First-principles data

According to PBE+D3, orthorhombic NbSbO₄ (Pna2₁, No. 33) has a calculated direct band gap of 2.79 eV. As measured, NbSbO4 (Pna21) has a band gap of 3.1 eV (powder, diffuse reflectance). At the RPBE level, triclinic Ce₆Si₄S₁₇ (P1̄, No. 2) shows a calculated direct band gap of 0.12 eV. In the lab, it shows a band gap of 2.56 eV (triclinic). According to AM05, NaCl-type CaTe has a calculated direct band gap of 2.54 eV. At the revPBE level, rocksalt AgBr shows a calculated direct band gap of 2.42 eV. In the lab, AgBr (phase not stated) shows a smallest direct gap of 4.44 eV (4.2 K, exciton peak plus binding energy, optical absorption). According to revPBE+D3, Ba6Al4(B6O13)(B6O14)(BO3)2 (P-1) has a calculated direct band gap of 4.85 eV. According to optB86b-vdW, SrBi2O6 (P-31m) has a calculated direct band gap of 1.46 eV. At the PBE0 level, delta-Y2S3 (P21/m) shows a calculated direct band gap of 3.08 eV. Experimentally, it has a band gap of 2.58 eV (monoclinic). According to LAK, zincblende MgS has a calculated direct band gap of 4.57 eV. At the an optimally tuned hybrid with spin-orbit coupling level, alpha-Zn3P2 (P42/nmc) (on the r2SCAN structure) shows a calculated direct band gap of 1.18 eV. Experiment gives Zn3P2 (P42/nmc) a band gap of 1.5 eV (300 K, direct). According to HSE06 with spin-orbit coupling, Pb2Nb2O3(SeO3)4 (C2/c) (on the r2SCAN structure) has a calculated direct band gap of 3.85 eV. At the PBE0 level, zinc-blende CdSe (F-43m) shows a calculated direct band gap of 2.08 eV. Measurements on CdSe (F-43m) find a band gap of 1.7 eV (zincblende, 300 K). According to HSE06 hybrid DFT, orthorhombic FeLa₄Sb₂Se₁₀ (Pbcm, No. 57) (on the r2SCAN+rVV10 structure) has a calculated direct band gap of 1.74 eV. At the HSEsol level, Na2O (Fm-3m) shows a calculated direct band gap of 3.53 eV. According to QSGW, defect chalcopyrite In₂CdTe₄ (I4̄, No. 82) (on the r2SCAN+rVV10 structure) has a calculated direct band gap of 2.11 eV. In experiments on it, the smallest direct gap is 1.25 eV (293 K, unpolarized, optical absorption). At the r2SCANh level, K2ReH9 (P-62m) (on the r2SCAN structure) shows a calculated direct band gap of 6.44 eV. According to r2SCAN0, cubic ZnLiN (F4̄3m, No. 216) (on the r2SCAN structure) has a calculated direct band gap of 2.83 eV. Measurements on ZnLiN (F-43m) find a band gap of 1.91 eV (at an unstated temperature). According to DFT (PBE), monoclinic TiS₃ (P2₁/m, No. 11) has a calculated direct band gap of 0.26 eV. Measurements on TiS3 (P21/m) find a band gap of 1.3 eV. According to vdW-DF3-opt2, monoclinic Ca₄LaO₁₀B₃ (Cm, No. 8) has a calculated direct band gap of 4.34 eV. According to HISS, orthorhombic PbCsBr₃ (Pnma, No. 62) (on the r2SCAN+rVV10 structure) has a calculated direct band gap of 2.85 eV. At the r2SCAN0 level, body-centered cubic Ag₃PO₄ (on the r2SCAN structure) shows a calculated direct band gap of 2.94 eV. According to revPBE, CsGdHgSe3 (Cmcm) has a calculated direct band gap of 1.29 eV. Experiment gives it a band gap of 2.53 eV (orthorhombic, single crystal, (001) face). At the r2SCAN0 level, rocksalt RbCl (Fm3̄m, No. 225) (on the r2SCAN+rVV10 structure) shows a calculated direct band gap of 7.39 eV. In the lab, RbCl (Fm-3m) shows a band gap of 8.29 eV. At the DFT (PBE) level, ilmenite TiNiO₃ (R3̄, No. 148) shows a calculated direct band gap of 1.28 eV. According to BLYP, cubic TiCu₃LiS₄ (P4̄3m, No. 215) has a calculated direct band gap of 1.84 eV. According to DD-r2SCANH, antifluorite PbMg₂ (on the r2SCAN structure) has a calculated direct band gap of 0.83 eV. At the r2SCAN meta-GGA level, chalcopyrite ZnSiP₂ shows a calculated direct band gap of 1.55 eV. In the lab, it shows a smallest direct gap of 3.03 eV (80 K, thermoreflection). At the r2SCAN+rVV10 level, orthorhombic Th₂Se₅ (Pbcn, No. 60) shows a calculated direct band gap of 1.02 eV. At the G₀W₀@r2SCAN level, monoclinic Al₄BaSe₇ (Pc, No. 7) (on the r2SCAN+rVV10 structure) shows a calculated direct band gap of 4.12 eV. At the r2SCAN meta-GGA level, wolframite NbInO₄ shows a calculated direct band gap of 3.88 eV. At the evGW0 level, orthorhombic SiP (Cmc21) (on the r2SCAN+rVV10 structure) shows a calculated direct band gap of 2.33 eV. When it is measured, the band gap is 1.71 eV. According to an optimally tuned hybrid with spin-orbit coupling, antifluorite Na₂Se (on the r2SCAN+rVV10 structure) has a calculated direct band gap of 4.36 eV. According to optB86b-vdW, alpha-BeSO₄ has a calculated direct band gap of 7.27 eV.